{"compound": "orthorhombic Ru3VZr2Si3", "space_group": "Amm2", "system": "under biaxial strain of -2.4% in the (001) plane", "method": "PBE", "calculated bandgap [eV]": 0.00}
{"compound": "orthorhombic BPS4", "space_group": "I222", "system": "biaxially strained by +3.6% in the (001) plane, cell otherwise fixed", "method": "r2SCAN+D3(BJ)", "lowest q = 0 optical phonon frequency ν_opt (minus sign if imaginary) [1/cm]": 71.32}
{"compound": "L12 Pd3Ti", "method": "WC", "compression modulus [GPa]": 208}
{"compound": "tetragonal CuAl2", "space_group": "I4/mmm", "system": "+2% axial strain in the [100] direction", "method": "PBEsol", "unit-cell parameter c [angstrom]": 11.17, "D_calc [g cm⁻³]": 4.514, "average nearest-neighbour interatomic distance [angstrom]": 2.609, "distance from aluminum to the closest atom in its first coordination shell [angstrom]": 2.609, "d_max from Al to its first coordination shell [angstrom]": 2.920, "mean transverse strain ε_trans [%]": -0.531, "experiment": "unstrained CuAl2 (θ', I4/mmm): a = 4.04, c = 5.8 Å; unstrained CuAl2 (θ, I4/mcm): density 4.36 g/cm³"}
{"compound": "2H-CuAlO2", "space_group": "P63/mmc", "system": "-3.6% biaxial strain in the (0001) plane", "method": "PBEsol", "volume per atom [Å^3/atom]": 9.3, "experiment": "unstrained CuAlO2 (P63/mmc): volume 9.99 Å³/atom (diffraction)"}
{"compound": "rhombohedral Nb2PbO6", "space_group": "R3", "system": "under biaxial strain of +1% in the (0001) plane", "method": "PBEsol", "strain component in the direction normal to (0001) [%]": -0.093}
{"compound": "In2PSb", "space_group": "P-4m2", "method": "PBE", "E_form [eV/atom]": -0.13}
{"compound": "tetragonal ordered Cd0.5Zn0.5Cl2", "space_group": "I-4", "method": "HSE06@PBE", "calculated direct band gap [eV]": 5.045}